formula & symmetry & system & functional & atomic volume [Å3/atom] & measured \\
\hline
IrAg7 & Fm-3m & - & r2SCAN & 17 & - \\
MgBON & Pca2₁ & - & HSE06 & 8 & - \\
TlBr₂ & Pnna & - & HSE06+D3 & 36 & volume = 36.14 Å³/atom (diffraction) \\
SrCa4O5 & I4/m & - & r2SCAN & 14 & - \\
TiNb3Al2C2 & P3m1 & - & r2SCAN & 14 & - \\
Y2FeC2 & C2/m & no spin & r2SCAN & 16 & - \\
V₂RuC & P6₃/mmc & - & r2SCAN & 11 & - \\
Ge₂Se₃ & P3̄m1 & - & rev-vdW-DF2 & 22 & - \\
Al₃VO₆ & R3 & - & r2SCAN+U & 9 & - \\
Hg₂CdZnS₄ & I4̄2m & - & r2SCAN & 24 & - \\
AlB2-type magnesium diboride & P6/mmm & - & r2SCAN & 10 & volume = 9.68 Å³/atom (diffraction) \\
Pr₃Mo₂N₆ & I4/mmm & - & r2SCAN & 14 & - \\
Pr₂Au₃In₅ & Cmc2₁ & - & r2SCAN & 24 & - \\
KNiAsO₄ & R3̄ & - & r2SCAN+U & 15 & - \\
Ca₂Ge₇O₁₆ & P4̄b2 & - & HSE06 & 12 & volume = 11.92 Å³/atom (295 K, diffraction) \\
MgAg₅Al₂ & Fmm2 & - & r2SCAN & 17 & - \\